First-principles data

1. La2Al2Ge3(100) (space group #12): r²SCAN+rVV10 surface energy 1.09 J/m2
2. ScNb2B6 (space group P6/mmm), (10-13) surface: DFT (r2SCAN) work function 4.20 eV
3. ScTe5 (space group P-1): DFT (r2SCAN) density 5.37 g/cm³, energy above competing phases 117 meV/atom, cohesive energy 3.05 eV/atom
4. Ba2LuCuO4 (space group #123): HSE06, on the structure from r²SCAN, of the electrons alone, at long wavelengths birefringence in HSE06 0.020, refractive index in HSE06 1.970
5. I-Cu2WS4 (space group #121): a model fitted to full electron-phonon transport (PBEsol, on bands fitted to HSE06's, with spin-orbit coupling) best power factor with electrons, as a mean over directions, by a model fitted to full matrix elements 12 μW/(cm K²)
6. Ta2Ge (space group I4/mcm), (211) surface: DFT (r2SCAN) surface energy 2.18 J/m2
7. SrLaFeO4 (space group I4mm), (100) surface: DFT (r2SCAN) surface energy 1.11 J/m2
8. Ba3CdO4 (space group #167): DFT (r2SCAN) net moment 0.00 μB/atom
9. InGa3O6 (space group #8): DFT (r2SCAN) lattice thermal conductivity in its best direction at 300 K by the Boltzmann equation in r2SCAN 15.07 W/(m K)
10. Sr2Cu2ZnO2S2(105) (space group #139): r²SCAN+rVV10 ionization energy 3.59 eV
11. SrSb3 (space group #12): Eliashberg theory (on r²SCAN's linear response, with PBEsol's spin-orbit correction) Sommerfeld coefficient γ in r2SCAN, with any correction for spin-orbit coupling 1.93 mJ/(mol K²), superconducting temperature by anisotropic Eliashberg theory in r2SCAN, with any correction for spin-orbit coupling 0.0 K, electron-phonon coupling λ 0.30, superconducting temperature by isotropic Eliashberg theory in r2SCAN, with any correction for spin-orbit coupling 0.0 K, product of λ and the phonons' mean square energy in r2SCAN, with any correction for spin-orbit coupling 34 meV², logarithmic mean energy of the phonons that couple 7.7 meV
12. Mg3(BO3)F3 (space group P63/m): DFT (r2SCAN) volume 10.4 Å³/atom; vs experimental value: volume 10.41 Å³/atom (diffraction)
13. Ba2MoO4 (space group #139): DFT (r2SCAN) shear modulus 59 GPa, Young's modulus 154 GPa
14. Hg2CdTe2S (space group Cmc21): evGW0 calculated band gap 0.74 eV
15. PrRhIn4 (space group #63): r²SCAN+rVV10 energy of formation -0.61 eV/atom
16. defect chalcopyrite CdGa2Se4: TASK calculated band gap 2.79 eV; vs experimental value: band gap 2.43 eV (single crystal, photoelectric measurements)
17. Ba2InNbO6 (space group Fm-3m): DD-RSH-CAM with spin-orbit coupling calculated band gap 6.27 eV
18. La5SbTe4 (space group #166): r²SCAN+rVV10 volume 33.9 Å³/atom
19. Fe5Ni4 (space group #139): r²SCAN+DMFT at 600 K with a fixed double counting, paramagnetic, with an assumed rate for phonons resistivity at 600 K by DMFT 70 μΩ cm, paramagnet's Seebeck coefficient at 600 K by DMFT 2 μV/K
20. SrSc2Te4 (space group #62): DFT (r2SCAN) density 5.24 g/cm³, energy above competing phases 0 meV/atom, cohesive energy 4.32 eV/atom
21. LiTaSiO5 (space group #14): G0W0 from r²SCAN (with r²SCAN's spin-orbit coupling added) calculated least direct gap by G0W0 with spin-orbit coupling 6.41 eV, calculated excess of the least direct gap over the band gap by G0W0 with spin-orbit coupling 0.00 eV
22. wolframite-type InTaO4: Meep, on r²SCAN with the gap of HSE06 efficiency of a flat lens's zone at 532 nm 31.8 %
23. Ca4SeS3 (space group #221), temperature: 300, grain: 20, mass of: Ca, mass: 24.3: Boltzmann equation in r²SCAN, with Ca's mass set to 24.3 share of the lattice thermal conductivity that is tunnelling between modes at 300 K by the Boltzmann equation in r2SCAN, with one element's mass changed 1.71 %, share of the heat-carrying phonons' scattering that is by four-phonon collisions at 300 K by the Boltzmann equation in r2SCAN, with one element's mass changed 10.3 %, free path beyond which half of the heat is carried at 300 K by the Boltzmann equation in r2SCAN, with one element's mass changed 53.1 nm, lattice thermal conductivity along a at 300 K by the Boltzmann equation in r2SCAN, with one element's mass changed 16.19 W/(m K), lattice thermal conductivity along b at 300 K by the Boltzmann equation in r2SCAN, with one element's mass changed 16.19 W/(m K), lattice thermal conductivity along c at 300 K by the Boltzmann equation in r2SCAN, with one element's mass changed 16.19 W/(m K)
24. BaSr8Ca4 (space group #87): DFT (PBEsol) volume 47.9 Å³/atom